crystal  space group  case  functional  average volume per atom [A^3/atom]  experiment
tetragonal TlInSeCl$_{6}$  I$\bar{4}$, #82  -2.4% [001] uniaxial strain  DFT-PBEsol  26  -
delafossite CuAlO$_{2}$  R$\bar{3}$m, #166  -  DFT-PBEsol  10  volume 10.04 Å³/atom (diffraction)
Cu10InSn  C2/m  -  DFT (LDA)  13  -
triclinic MnTiF$_{6}$  P$\bar{1}$, #2  -  CHGNet 0.3.0 (machine-learned potential)  15  -